formula, symmetry, system, theory, remark, result, expt.
SrAg2SbAs, P4/nmm, "(100) surface, 4.6 Å film", r2SCAN+SOC, -, vacuum work function 4.28 eV, -
GeIrMnRu, F-43m, "(110) facet, 4.2 Å thick film", PBEsol+SOC, doubtful: it includes the strain energy of another functional's geometry, surface energy 2.09 J m-2, -
Mg₂Pb₃Se₂Te₃, Immm, -, r2SCAN, -, theoretical energy gap 1.27 eV, -
GeRh₂SiSr, P4/nmm, "(110) facet, 4.2 Å thick film", optB86b-vdW, -, vacuum work function 3.77 eV, -
powellite (calcium molybdate), -, "substitutional vanadium on the Ca site, 1 in every 8 substituted", HSE06, doubtful, theoretical maximum gap around the Fermi energy 2.414 eV, "undoped CaMoO4 (tetragonal scheelite, I41/a): band gap = 3.79 eV (powder, UV-vis diffuse reflectance)"
platinum, -, "film, in (10-10) orientation,, thickness ≈ 10 Å, Ir substituted for the outermost Pt", r2SCAN, -, vacuum work function 5.66 eV, -
BiLa₁₄Mg, P4/mmm, "neutral antisite Mg on the La sublattice (MgLa) (site 5 of 5), 32 atoms/cell", r2SCAN, "doubtful: the cells may differ in a second way, such as a distortion that only some of them made, so their differences needn't come from the stated change", mean density of states in a window of roughly ±0.4 eV centred on E_F 1.290 states/eV per atom, -
germanium dioxide, Pnma, "(001) facet, 12.2 Å thick film", r2SCAN+rVV10, -, theoretical direct band gap 1.398 eV, "bulk GeO2 (rutile, P42/mnm): band gap = 4.6 eV"
Se₈TaW₃, Imm2, "neutral antisite W on the Se sublattice (WSe) (site 1 of 4), 24 atoms/cell", LDA, -, mean density of states in a window of roughly ±0.4 eV centred on E_F 0.120 states/eV per atom, -
alpha-ZrI2, P21/m, "sheet, 1 layer", HSE06+D3, -, cleavage energy E_cl 0.19 J m-2, -
iodine, Cmcm, "neutral I self-interstitial (Iᵢ), supercell size: 32 atoms, reference: pure elements", SCAN, doubtful: it includes the strain energy of another functional's geometry, ΔE_f 1.67 eV, -
ClNdTe, -, "film, in (001) orientation,, thickness ≈ 8 Å, Se substituted for the outermost Te", HSE06, -, largest on-site spin moment 2.875 μ_B, -